Computed values

ferroelectric lithium metaniobate in R3c; r2SCAN+rVV10; calculated maximum gap around the Fermi energy 3.934 eV; calculated energy of the lowest unoccupied state relative to the highest occupied state 3.934 eV [expt.: band gap 4.0 eV (approximate)]
tetragonal ZnAlGaSe4 (zinc aluminum gallium selenide) in I-4; r²SCAN; hole eff. mass (directional harmonic avg.) 0.404 m0; isotropic shear modulus μ (Hill approximation) 27.33 GPa; Young's modulus E in the Hill approximation 68.03 GPa; elastic stiffness c11 65.12 GPa; elastic stiffness c12 30.38 GPa; elastic stiffness c13 34.74 GPa
monoclinic Pb3SnO4 (lead tin oxide) in Pm, isolated sheet, layer number N = 1; PET-MAD-S 1.6+D3(BJ) (machine-learned potential); energy of cleavage 0.45 J/m2
monoclinic ZnTiAs2S8 in C2, phosphorus replacing sulfur (site 1 of 4), with 6.25% phosphorus; r2SCAN+D3(BJ); mean dopant–neighbour distance over the 2 closest atoms 2.088 angstrom; relative change in mean atomic volume 3.259 %
tetragonal TaNbN (tantalum niobium nitride) in P4/nmm; PET-MAD-S 1.6 (machine-learned potential); lowest optical-branch frequency at the BZ center (negative for an imaginary mode) 106.1 1/cm
Cu2GaAlO4 in P-3m1, neutral Ga vacancy, 32-atom cell, from the pure elements; AM05 (remark: doubtful: it includes the strain energy of another functional's geometry); defect formation energy 7.00 eV
hexagonal BaTl2 intermetallic in P63/mmc, (10-10) slab, 9.1 Å thin film; PET-OMat-S (machine-learned potential); surface formation energy 0.60 J/m2
monoclinic Ta3Nb4VC2N6 in Cm; r²SCAN; density 10.40 g cm⁻³; ⟨dNN⟩ 2.183 angstrom; cell parameter a 16.34 angstrom; b-axis lattice constant 2.952 angstrom; unit-cell edge length c 7.643 angstrom; lattice parameter β (conventional cell) 111.6 degrees
willemite-II trisilicon tetranitride, gallium replacing silicon, substituted fraction x = 1/12; WC (remark: doubtful: it includes the strain energy of another functional's geometry); substitution energy E_sub 3.19 eV
orthorhombic platinum monosilicide, neutral carbon at an interstitial site, 32-atom simulation cell, Si-rich chemical potentials; PET-OMAD-S (machine-learned potential); defect formation energy 3.93 eV
beta-gallium monosulfide, isolated sheet, layer number N = 1; PBE+D4; calculated minimum vertical band gap 2.775 eV [expt.: bulk GaS (hexagonal, P63/mmc): smallest direct gap 3.05 eV]
monoclinic InNbSe2Te2 in P2/m, sulfur replacing tellurium, substituted fraction x = 1/8; rev-vdW-DF2 (remark: doubtful: the average over energy may be far from the value at the Fermi level itself, and can even change the other way); N(E) within ~0.4 eV of EF 0.452 states/eV per atom
monoclinic In3GaSe3S in Pm, isolated sheet, layer number N = 1; PBE+D3(BJ) (remark: doubtful); conduction band minimum below the vacuum level 4.21 eV
rhombohedral Mg4ZnO5 (magnesium zinc oxide) in R-3m, gold replacing magnesium (site 2 of 2), substituted fraction x = 1/16; PBE; net spin magnetisation per cell 1.001 μB; max. atomic spin moment ms 0.456 μB
triclinic Cd6S5Te in P1; Stillinger-Weber (force field); volume 26.2 Å3/atom
rhombohedral InGaZnO4 (indium gallium zinc oxide) in R3m; WC; calculated maximum gap around the Fermi energy 1.083 eV; calculated energy of the lowest unoccupied state relative to the highest occupied state 1.083 eV [expt.: InGaZnO4 (R-3m): band gap 3.27 eV (powder, optical gap)]
orthorhombic Mg3AsSb in Pmm2; SevenNet-0 (machine-learned potential); volume 26.8 Å3/atom
epsilon-Cu3Sn in Pmmn; r²SCAN; volume 14.1 Å3/atom [expt.: volume 14.05 Å³/atom (diffraction)]
orthorhombic Cd2Zn2S3Te in Pmm2, neutral vacancy on the cadmium sublattice (next to 2 S and 2 Te), calculated in a cell of 32 atoms; PBE; calculated maximum gap around the Fermi energy 0.436 eV; calculated energy of the lowest unoccupied state relative to the highest occupied state 0.436 eV
tetragonal MgHfN2 (magnesium hafnium nitride) in I-42d, (1 1 0) slab, 6.9 Å thin film; PBE; conduction band minimum below the vacuum level 2.69 eV
trigonal Ni2In3 intermetallic in P-3m1, (10-10) slab, 7.5 Å thin film; SevenNet-l3i5 (machine-learned potential); surface formation energy 0.94 J/m2
alpha-PbO in P4/nmm, sheet, 3 layers; HSE06@PBE; valence band maximum below the vacuum level 4.88 eV
orthorhombic Sn5ZnO6 (tin zinc oxide) in Pmm2; SevenNet-0+D3(BJ) (machine-learned potential); isotropic shear modulus μ (Hill approximation) 14.71 GPa; Young's modulus E in the Hill approximation 37.17 GPa
rhombohedral Ni3S2 (trinickel disulphide) in R32, (0001) slab, 9.5 Å thin film; RPBE (remark: doubtful: it includes the strain energy of another functional's geometry); surface formation energy 1.01 J/m2
wurtzite indium monoarsenide in P63mc, (10-10) slab, 11.2 Å thin film; r²SCAN; calculated minimum vertical band gap 0.875 eV [expt.: InAs (wurtzite, P63mc): band gap 0.44 eV (nanostructure, 300 K, polarized photocurrent spectroscopy)]
orthorhombic Ti4PtAl7 intermetallic in Pmmm, neutral vacancy on the aluminum sublattice (site 3 of 5), calculated in a cell of 24 atoms; PBE; N(E) within ~0.4 eV of EF 0.664 states/eV per atom
rhombohedral C3Si in R3m, (11-20) slab, 7.1 Å thin film; PW91 (remark: doubtful: it includes the strain energy of another functional's geometry); surface formation energy 2.33 J/m2
orthorhombic W2MoReS8 (tungsten molybdenum rhenium sulfide) in Pmm2; LDA; calculated band gap Eg 0.00 eV
wurtzite zinc monoxide in P63mc, neutral interstitial oxygen, 36-atom simulation cell, Zn-rich chemical potentials; PW91 (remark: doubtful: it includes the strain energy of another functional's geometry); defect formation energy 4.82 eV
cubic barium difluoride in Fm-3m, (1 1 1) slab, 14.4 Å thin film; PBE; conduction band minimum below the vacuum level 1.15 eV
NiCuAl intermetallic, slab model of the (110) surface, approx. thickness 12 Å, Sn instead of the outermost Al; PBEsol; N(E) within ~0.2 eV of EF 0.491 states/eV per atom
orthorhombic SnSi5Ge6 in Pmm2, neutral interstitial silicon, relative to the pure elements, supercell of 24 atoms; PBEsol (remark: doubtful); defect formation energy 2.96 eV